formula; space group; system; functional; remark; result; experiment
trigonal In2As4N3Sb3; P3m1; -; LDA; -; DOS near EF (about ±0.4 eV) 0.421 states/eV per atom; -
cubic SrClI; F-43m; -; PBEsol; -; cell volume per atom 34.8 Å^3/atom; -
trigonal intermetallic AuCuSnBi; P3m1; -2% biaxial strain parallel to (11-20); PBE; without LO-TO splitting; highest-frequency Γ mode without LO–TO splitting 201 1/cm; -
rhombohedral Zn2SnGeO6; R3; -4.5% equibiaxial strain in (0001), other strain components zero; PBE; -; "mean NN distance 1.906 Å; shortest center-to-vertex distance in the Zn coordination polyhedron 1.936 Å; longest Zn bond length in the first coordination shell 1.953 Å"; -
strontiofluorite (SrF2); -; +1.6% equibiaxial strain in (110), other strain components zero; PBE+D3(BJ); -; theoretical VBM–CBM gap 6.74 eV; -
cubic Sn3As2 (tin arsenide); Pn-3m; pressure: 1.5 GPa; PBEsol; doubtful: the k-mesh, or the interpolation on it, may be too coarse; DOS near EF (about ±0.2 eV) 0.289 states/eV per atom; -
hexagonal Pd2CuSb (palladium copper antimonide); P-6m2; -; optB88-vdW; -; "DOS near EF (about ±0.2 eV) 0.456 states/eV per atom; Fermi-surface average of vF 6.690 10⁵ m/s"; -
trigonal Ge2SbGaTe5; P3m1; +1% equibiaxial strain in (0001), other strain components zero; rev-vdW-DF2; doubtful; DOS near EF (about ±0.2 eV) 0.266 states/eV per atom; -
monoclinic SbNbCl8; C2/m; -; PBE+D3(BJ); -; DOS near EF (about ±0.2 eV) 0.279 states/eV per atom; -
tetragonal InGa2PBi2; I-4m2; -; PBEsol; -; "lattice constant a 4.320 Å; lattice parameter c 18.80 Å; mass per unit volume 6.656 g/cm^3; mean NN distance 2.617 Å; shortest center-to-vertex distance in the P coordination polyhedron 2.483 Å; longest P bond length in the first coordination shell 2.483 Å"; -
2H-WTe2; -; -; rev-vdW-DF2; -; "modulus of rigidity (Hill average) 29.16 GPa; polycrystalline Young's modulus (Hill) 70.17 GPa; single-crystal elastic constant C11 130.1 GPa; single-crystal elastic constant C12 29.25 GPa; single-crystal elastic constant C13 11.38 GPa"; WTe2 (Pmn21): Young's modulus 149.1 GPa (monolayer)
CrBr3; -; sheet, +1% biaxial strain in its plane; PBE; -; "maximum site-projected spin moment 2.783 Bohr magnetons; strain-induced change in total energy 0.780 meV atom⁻¹; avg. in-plane σ2D (tension > 0) 0.383 N/m"; -
BaCaZr2O6; I-42m; -; LDA; -; enthalpy of formation -3.77 eV per atom; -
Fe4GeSi3; R3; +3% biaxial strain in the (0001) plane; PBEsol; -; cell volume per atom 11.5 Å^3/atom; -
rhombohedral Bi7Sb (bismuth antimonide); R3m; +2% strain along the [0001] axis, no transverse cell relaxation; PBE; -; "mean NN distance 3.063 Å; shortest center-to-vertex distance in the Bi coordination polyhedron 3.028 Å; longest Bi bond length in the first coordination shell 3.105 Å"; -
Cd3ZnSe4; P3m1; -; PBEsol; -; directionally averaged hole effective mass (harmonic mean) 0.171 m0; -
rhombohedral Co3NiSi8 (cobalt nickel silicide); R-3m; -; PW91; -; DOS near EF (about ±0.4 eV) 0.278 states/eV per atom; -
rhombohedral Hg2Be3S2Se3; R3m; -; PET-OMat-S (machine-learned potential); -; cell volume per atom 20.8 Å^3/atom; -
tetragonal BiCuSeO; P4/nmm; pressure: 5 GPa; r2SCAN; without LO-TO splitting; highest-frequency Γ mode without LO–TO splitting 444 1/cm; -
wurtzite InN; P63mc; uniaxial [1-100] strain of +0.75%; r2SCAN; doubtful: the gap is so narrow that the bands may be crossed or inverted; theoretical lowest direct bandgap 0.057 eV; unstrained InN (P63mc): band gap 0.7 eV (approximate)
L12 Pt3Sn; Pm-3m; -; r2SCAN; -; "DOS near EF (about ±0.2 eV) 0.275 states/eV per atom; Fermi-surface average of vF 3.127 10⁵ m/s"; -
tetragonal perovskite PbTiO3; -; +1.5% biaxial strain parallel to (100); WC; without LO-TO splitting; highest-frequency Γ mode without LO–TO splitting 615 1/cm; unstrained PbTiO3 (tetragonal, P4mm): highest zone-centre phonon 794 cm⁻¹ (single crystal, A1(LO3) mode, Raman)
rhombohedral SnO2 (tin oxide); R32; -; rigid-ion Morse (force field); -; "single-crystal elastic constant C44 11.35 GPa; Poisson's ratio νH in the Hill approximation 0.387; isotropic aggregate VP 3.727 km/s; aggregate shear-wave velocity VS 1.601 km/s; elastic-constant Debye temperature TD 175.3 K"; SnO2 (P42/mnm): Poisson's ratio 0.29 (single crystal, Voigt-Reuss-Hill average of ultrasonic elastic constants), longitudinal speed of sound 7.05 km/s, transverse speed of sound 3.81 km/s, Debye temperature 570 K
rhombohedral K4ZnBiAs (potassium zinc bismuth arsenide); R3m; -; PET-OMAD-S (machine-learned potential); -; cell volume per atom 39.5 Å^3/atom; -